Zr2GeAsTe2 (P-4m2) was studied in r2SCAN+D3(BJ), where its formation energy equals -0.97 eV/atom.
nickel titanate (R32, #155) (-1.5% (0001) biaxial strain) was studied in r2SCAN meta-GGA (remark: not the ground state), where its magnetic moment equals 0.40 μB/atom. When unstrained NiTiO3 (R-3) is measured, the saturation moment per atom is 0.446 μB (in a saturating field, 1.5 K, pulsed-field magnetisation).
rhombohedral arsenic telluride (+1.6% axial strain in the [0001] direction) was studied in DFT-LDA, where its E_strained − E_unstrained equals 0.901 meV/atom and its uniaxial normal stress (compression negative) equals 0.642 GPa.
Within mBEEF, GeSn3S5Te3 (P3m1, #156) is found to have a density of states within about 0.4 eV of the Fermi energy of 0.315 states/eV per atom.
Within r2SCAN meta-GGA, B2Al5As4P3 (R3m) is found to have a formation energy of -0.35 eV/atom.
Within r2SCAN meta-GGA, Be3Hg2Zn3S8 (P3m1, #156) is found to have a formation energy of -0.78 eV/atom.
Within r2SCAN meta-GGA, Pb3SnTe4 (C2/m, #12) (-1% (001) biaxial strain) is found to have a computed min. direct gap of 0.764 eV.
Within vdW-DF3-opt2, C20H28I2O4 (P21/c, #14) (remark: doubtful) is found to have a directional harmonic mean hole mass ⟨1/m_h*⟩⁻¹ of 3.643 mₑ.
Within r2SCAN meta-GGA, CuAl4MnSe8 (R3m, #160) is found to have a formation energy of -0.87 eV/atom.
Within HSE06 hybrid DFT, Cu2CoI4 (Fmm2) (+1.5% biaxial strain in the (001) plane) is found to have a magnetic moment of 0.00 μB/atom.
dinickel germanide (P-62m, #189) was studied in r2SCAN+rVV10, where its density of states within about 0.2 eV of the Fermi energy equals 0.311 states/eV per atom.
ScNbO4 (Cmmm) (+1.6% uniaxial strain along [100]) was studied in DFT (PBEsol), where its largest O–ligand distance in the first coordination shell equals 2.139 angstrom and its average Poisson strain equals -0.220 %.